Task: estimate the DFT (PBEsol) result for NbNi (space group P4/mmm) (on the lattice of NbPd).
Answer: average DOS within approximately ±0.2 eV of the Fermi level 0.997 states/eV per atom, mean Fermi velocity ⟨vF⟩ 3.880 10⁵ m/s and largest single-site spin moment (m_max) 0.000 μB

Task: estimate the DFT (PBEsol) result for As4Pb2SiSn (space group I-42m).
Answer: average DOS within approximately ±0.2 eV of the Fermi level 0.456 states/eV per atom

Q: What does vdW-DF3-opt2 give for HgPbSe2 (space group Amm2) (at 1 GPa)?
A: The average DOS within approximately ±0.2 eV of the Fermi level is 0.360 states/eV per atom and the mean Fermi velocity ⟨vF⟩ is 4.013 10⁵ m/s.

Q: What does r2SCAN meta-GGA give for PuRh3 (space group Pm-3m) (+3.6% biaxial strain in the (111) plane) (remark: doubtful)?
A: The average DOS within approximately ±0.2 eV of the Fermi level is 2.582 states/eV per atom and the ΔE vs. the undeformed cell is 34.01 meV per atom.

Task: estimate the AM05 result for Al2Co4CrNi (space group R-3m).
Answer: average DOS within approximately ±0.2 eV of the Fermi level 1.122 states/eV per atom, near-EF spin polarization 26.60 % and largest single-site spin moment (m_max) 1.367 μB

Task: estimate the DFT (PBEsol) result for AgNi2VS4 (space group P-42m) (remark: doubtful: the average over energy may be far from the value at the Fermi level itself, and can even change the other way).
Answer: average DOS within approximately ±0.2 eV of the Fermi level 0.806 states/eV per atom

Task: estimate the DFT (PBEsol) result for AlCo2Sn2 (space group P-3m1) (+2% biaxial strain in the (10-10) plane, other dimensions held).
Answer: average DOS within approximately ±0.2 eV of the Fermi level 0.382 states/eV per atom, ΔE vs. the undeformed cell 12.05 meV per atom and average in-plane stress (σxx + σyy)/2 (tensile > 0) 5.829 GPa

Measurements on unstrained Cu2P2U (P-3m1) find an ordered moment of 2 μB (for U).
Q: What does TM give for Cu2P2U (space group P-3m1) (+2.25% biaxial strain in the (10-10) plane)?
A: The average DOS within approximately ±0.2 eV of the Fermi level is 0.526 states/eV per atom, the near-EF spin polarization is 97.13 % and the largest single-site spin moment (m_max) is 1.999 μB.

Task: estimate the r2SCAN meta-GGA result for BiCaFe2O6 (space group R3) (spins ferromagnetic).
Answer: average DOS within approximately ±0.2 eV of the Fermi level 0.167 states/eV per atom and largest single-site spin moment (m_max) 3.832 μB

Q: What does HSE06 hybrid DFT give for Co3CuNi3 (space group Cm)?
A: The average DOS within approximately ±0.2 eV of the Fermi level is 0.213 states/eV per atom, the near-EF spin polarization is 0.10 % and the largest single-site spin moment (m_max) is 2.158 μB.

Q: What does DFT-LDA give for MoAs2 (space group C2/m) (+3.6% biaxial strain in the (001) plane, other dimensions held)?
A: The average DOS within approximately ±0.2 eV of the Fermi level is 0.483 states/eV per atom.

Q: What does r²SCAN+D3(BJ)-ATM give for Ge3Y (space group Cmcm)?
A: The average DOS within approximately ±0.2 eV of the Fermi level is 0.285 states/eV per atom.

Task: estimate the AM05 result for AgLuPb (space group P6_3mc).
Answer: average DOS within approximately ±0.2 eV of the Fermi level 0.167 states/eV per atom

Task: estimate the DFT (PBEsol) result for FeIrTa2V4 (space group Pm) (-0.5% uniaxial strain along [010]).
Answer: average DOS within approximately ±0.2 eV of the Fermi level 0.706 states/eV per atom, ΔE vs. the undeformed cell 0.422 meV per atom and uniaxial tensile stress (negative in compression) -2.054 GPa

Task: estimate the DFT (PBEsol) result for Co4Fe3Ge2 (space group P-3m1).
Answer: average DOS within approximately ±0.2 eV of the Fermi level 0.636 states/eV per atom, near-EF spin polarization -30.03 % and largest single-site spin moment (m_max) 2.781 μB

Task: estimate the HSE06 hybrid DFT result for Al2GaInP4 (space group P222).
Answer: average DOS within approximately ±0.2 eV of the Fermi level 0.277 states/eV per atom

Q: What does r²SCAN+SOC give for SrCaIrPtSn4 (space group Amm2)?
A: The average DOS within approximately ±0.2 eV of the Fermi level is 0.373 states/eV per atom.

Q: What does DFT (PBEsol) give for Ba2IrO6 (space group Fm-3m) (+4.5% biaxial strain in the (110) plane, other dimensions held)?
A: The average DOS within approximately ±0.2 eV of the Fermi level is 0.654 states/eV per atom, the ΔE vs. the undeformed cell is 23.59 meV per atom and the average in-plane stress (σxx + σyy)/2 (tensile > 0) is 5.032 GPa.

Q: What does SG4 give for Ca2ZnSn2 (space group C2/m)?
A: The average DOS within approximately ±0.2 eV of the Fermi level is 0.358 states/eV per atom.

Q: What does r2SCAN meta-GGA give for FeGeTi (space group P6_3/mmc)?
A: The average DOS within approximately ±0.2 eV of the Fermi level is 0.801 states/eV per atom.

Task: estimate the DFT (PBEsol) result for AlCr4Mn (space group F-43m).
Answer: average DOS within approximately ±0.2 eV of the Fermi level 0.853 states/eV per atom, near-EF spin polarization 30.20 % and largest single-site spin moment (m_max) 1.806 μB

Q: What does MS-PBEl give for CrRh6Ru (space group P4/mmm)?
A: The average DOS within approximately ±0.2 eV of the Fermi level is 0.963 states/eV per atom, the near-EF spin polarization is 20.39 % and the largest single-site spin moment (m_max) is 2.670 μB.

Q: What does TPSS give for FeSe2Tl (space group C2/m) (remark: not the ground state; doubtful)?
A: The average DOS within approximately ±0.2 eV of the Fermi level is 0.656 states/eV per atom.

Task: estimate the WC result for Lu3Ni2Pd (space group P4/mmm) (+2% biaxial strain in the (100) plane).
Answer: average DOS within approximately ±0.2 eV of the Fermi level 0.643 states/eV per atom

Q: What does HSE06 hybrid DFT give for Ni2P2Sr (space group I4/mmm) (+1.2% biaxial strain in the (110) plane)?
A: The average DOS within approximately ±0.2 eV of the Fermi level is 0.432 states/eV per atom, the ΔE vs. the undeformed cell is 1.533 meV per atom and the average in-plane stress (σxx + σyy)/2 (tensile > 0) is 1.173 GPa.

Task: estimate the r2SCAN meta-GGA result for MnFe (space group Cmmm) (+2.4% biaxial strain in the (010) plane, other dimensions held) (remark: doubtful: it relaxed to a cell whose proportions differ from the given one's by over 8%).
Answer: average DOS within approximately ±0.2 eV of the Fermi level 0.680 states/eV per atom, near-EF spin polarization -53.35 %, largest single-site spin moment (m_max) 3.684 μB, ΔE vs. the undeformed cell 6.951 meV per atom and average in-plane stress (σxx + σyy)/2 (tensile > 0) -1.776 GPa

Task: estimate the DFT (PBEsol) result for HfZr2N (space group Cmmm).
Answer: average DOS within approximately ±0.2 eV of the Fermi level 0.503 states/eV per atom, mean Fermi velocity ⟨vF⟩ 4.068 10⁵ m/s, isotropic shear modulus μ (Hill approximation) 59.66 GPa, isotropic Young's modulus in the Voigt–Reuss–Hill (VRH) scheme 155.0 GPa, polycrystalline Poisson's ratio ν (Hill average) 0.299 and aggregate compressional wave velocity VP 4.809 km/s

Q: What does LAK give for Au2Ba (space group P6/mmm)?
A: The average DOS within approximately ±0.2 eV of the Fermi level is 0.279 states/eV per atom and the mean Fermi velocity ⟨vF⟩ is 6.877 10⁵ m/s.

Task: estimate the SOGGA11 result for PtZn8 (space group I4/mmm) (on the lattice of PtPd8).
Answer: average DOS within approximately ±0.2 eV of the Fermi level 0.302 states/eV per atom

Task: estimate the r2SCAN meta-GGA result for Hf5Zn3 (space group P4/mmm).
Answer: average DOS within approximately ±0.2 eV of the Fermi level 0.578 states/eV per atom

Q: What does r2SCAN meta-GGA give for V2GaC (space group P63/mmc) (+1% uniaxial strain along [1-100], other dimensions held)?
A: The average DOS within approximately ±0.2 eV of the Fermi level is 0.567 states/eV per atom, the ΔE vs. the undeformed cell is 1.249 meV per atom and the uniaxial tensile stress (negative in compression) is 3.410 GPa.

Task: estimate the r²SCAN+rVV10 result for AuNiSi2Zr (space group I-4m2).
Answer: average DOS within approximately ±0.2 eV of the Fermi level 0.337 states/eV per atom